First-principles data

Formula, Symmetry, Case, Functional, Average volume per atom [A^3/atom], experiment
tetragonal lanthanum orthovanadate, -, pressure: 1.5 GPa, SevenNet-0 (machine-learned potential), 15.4, "LaVO4 (P21/c) at ambient pressure: volume = 13.90 Å³/atom (293 K, diffraction)"
zirconium trisulphide (ZrS₃), "P2₁/m, no. 11", -2.4% (001) biaxial strain, rev-vdW-DF2, 20.1, -
BaAg₂SnS₂Se₂, "C2, no. 5", -2% (001) biaxial strain, HSE06, 26.6, -
Mg3Y4Al, P4/mmm, -, optB86b-vdW, 25.8, -
InAlPAs, "Pmm2, no. 25", uniaxial strain ε = +1.5% along [001], GFN1-xTB (tight binding), 24.2, -
Mg4P6Sb12S, I-43m, -, HSE06, 32.2, -
thallium vanadium selenide Tl₃VSe₄, "I4̄3m, no. 217", +1.5% (111) biaxial strain, PBEsol, 28.4, -
potassium sodium iodide KNa₄I₅, "R3̄m, no. 166", -, LDA, 32.8, -
Al₇GaP₃As₄Sb, "Pm, no. 6", -, r2SCAN, 22.7, -
In₃Al₃Sb₂As₄, "P3m1, no. 156", pressure: 2 GPa, HSE06, 26.9, -
lithium zirconium rhodium germanide LiZrRhGe, "F4̄3m, no. 216", -, PET-MAD-S 1.6 (machine-learned potential), 15.3, -
Au-Cu-In compound AuCuIn₄, "P4/mmm, no. 123", +1% (110) biaxial strain, PBEsol, 22.1, -
AlB2-type MgB2, P6/mmm, -, r2SCAN, 9.5, volume = 9.68 Å³/atom (diffraction)
Ba₂CN₂Cl₂, "C2/m, no. 12", -, PBEsol, 24.0, -
lanthanum copper tin selenide La₃CuSnSe₇, "P6₃, no. 173", -, r2SCAN, 26.7, -
zirconium titanium nitride Zr₂TiN, "P6₃/mmc, no. 194", -, HSE06, 16.6, -